DFT results

HSEsol gives an ultrathin sheet of hafnium ditelluride (HfTe₂) a VBM depth below vacuum of 4.8 eV.
r²SCAN predicts that BaCu2O2 [I41/amd] (-4.5% biaxial strain in the (100) plane, other dimensions held) has a hole effective mass (harmonic mean over directions) of 0.701 mₑ, an energy relative to the unstrained structure of 51.38 meV atom⁻¹ and an average of the two in-plane principal stresses (tension taken as positive) of -12.24 GPa.
HSE06@PBE predicts that PbGeS₂ [Pmc2₁] (uniaxial [100] strain of -1.5%) has a calculated smallest direct gap of 1.813 eV.
LDA gives an ultrathin sheet of ordered ZrS₁.₂₅Se₀.₇₅ (isotropic in-plane strain of +1.6%) (remark: doubtful) an average electron effective mass of 0.46 mₑ.
MACE-MPA-0 (machine-learned potential) predicts that ordered Ta₀.₂Nb₀.₈N [Amm2] ((010) plane strained biaxially by +2.4%) has an average volume per atom of 11 Å³ per atom.
MACE-MPA-0 (machine-learned potential) gives CdPbS2 [P-4m2] a ΔH_f of -0.5 eV atom⁻¹.
PBEsol gives ordered Pt₂Ge₀.₂₅Si₀.₇₅ [P2/m] a bulk elastic modulus of 224 GPa.
PBEsol gives ordered Mg₀.₅Cd₀.₅Te [P3m1] (at p = 4 GPa) an average electron effective mass of 0.12 mₑ.
HSE06@PBE predicts that an ultrathin sheet of ordered In₀.₇₅Ga₀.₂₅Se (isotropic in-plane strain of +4%) has a VBM depth below vacuum of 6.2 eV.
PET-OMAD-S (machine-learned potential) predicts that intermetallic Ta₂Mo [P3̄m1] has an average volume per atom of 17 Å³ per atom.
PBEsol predicts that In2GeSiO7 [Cm] (remark: doubtful) has a hole effective mass (harmonic mean over directions) of 2.362 mₑ.
SevenNet-0 (machine-learned potential) predicts that B3 silver(I) bromide ((001) biaxial strain, ε_∥ = +1.5%, ε_⊥ = 0) has an energy relative to the unstrained structure of 2.655 meV atom⁻¹ and an average of the two in-plane principal stresses (tension taken as positive) of 0.876 GPa.
PBE gives MgZnO2 [R-3m] a static ε_r of 18.
PBE gives CaMgF₄ (calcium magnesium fluoride) [Cmc2₁] a first-shell Mg bond distance (max.) of 2.109 Å.
PBEsol gives Co2PtNi [Cmmm] (-2.25% uniaxial strain along [001], other dimensions held) a DOS within ~0.2 eV of E_F of 1.064 states/eV per atom, a mean magnitude of the group velocity on the Fermi surface of 3.323 10⁵ m/s, a spin polarization near E_F of -64.16 %, a highest spin magnetic moment among all atomic sites of 1.659 μ_B, an energy relative to the unstrained structure of 9.412 meV atom⁻¹ and a longitudinal stress in uniaxial tension (+) or compression (−) of -11.85 GPa.
PBE gives zinc telluride (ZnTe) ((001) plane strained biaxially by +1%) an energy relative to the unstrained structure of 1.104 meV atom⁻¹ and an average of the two in-plane principal stresses (tension taken as positive) of 0.592 GPa.
LDA gives LaSbN₂I₂ [Pmm2] (remark: doubtful: the average over energy may be far from the value at the Fermi level itself, and can even change the other way) a DOS within ~0.2 eV of E_F of 0.319 states/eV per atom.
B3LYP gives alpha-cristobalite gallium orthophosphate (uniaxial [010] strain of +0.8%) a calculated smallest direct gap of 6.739 eV. When unstrained GaPO4 (P3121) is measured, the band gap is 7.1 eV.
LDA+U gives ordered SnZr₀.₅Ti₀.₅O₃ [P4/mmm] a hole effective mass (harmonic mean over directions) of 0.350 mₑ.
RPBE predicts that AgCuSn2 [Pmma] has a calculated band gap of 0.0 eV.
PBEsol+D3(BJ) gives Ca₂NI [R3̄m] (uniaxial [112̄0] strain of -1%) an average volume per atom of 21 Å³ per atom.
SevenNet-l3i5 (machine-learned potential) predicts that quadruple perovskite SrCu₃Ru₄O₁₂ has an average volume per atom of 11 Å³ per atom.
PBE+D3(BJ) gives In3SbS2Se4 [Cm] (+1% uniaxial strain along [100]) an average volume per atom of 25 Å³ per atom.
PET-MAD-S 1.6 (machine-learned potential) gives ordered Si₁.₅Ge₀.₅C [I4̄m2] an average volume per atom of 13 Å³ per atom.
r²SCAN gives monoclinic hafnia [P2₁/c] a relative energy E_rel (reference: Pca21 structure) of -20.63 meV atom⁻¹.
MACE-MPA-0+D3(BJ) (machine-learned potential) gives InAlO₃ (indium aluminum oxide) [R3c] ((112̄0) plane strained biaxially by -0.5%) an average volume per atom of 10 Å³ per atom.
HSE06 gives FeSi-type OsSi [P213] a calculated band gap of 1.2 eV. Measurements on OsSi (P213) find a band gap of 0.34 eV (cubic).
PBEsol+D3(BJ) gives HgZn₂SeTe₂ [P3m1] (remark: doubtful) a shear modulus (VRH average) of 16.16 GPa, an isotropic Young's modulus in the Voigt–Reuss–Hill (VRH) scheme of 44.34 GPa, a c11 of 76.06 GPa, a c12 of 47.92 GPa, a c13 of 42.94 GPa and a c33 of 102.6 GPa.
PBE+U predicts that CsNa7Fe2O6 [C2/m] has a length of lattice vector a of 11.13 Å, a unit cell dimension b of 4.430 Å, a c-axis lattice parameter of 11.03 Å and a β (conventional cell) of 90.30 deg.
PBE gives intermetallic Hf₂MnCo [I4mm] (remark: doubtful: the average over energy may be far from the value at the Fermi level itself, and can even change the other way) a DOS within ~0.4 eV of E_F of 0.696 states/eV per atom.
PBEsol gives Sr2AsF [P4/mmm] (-3% biaxial strain in the (001) plane) an average volume per atom of 24 Å³ per atom.
PBE predicts that Pb₂SnSeTe₂ [P3̄m1] (remark: without LO-TO splitting) has a highest optical phonon frequency at Γ of 132 cm-1.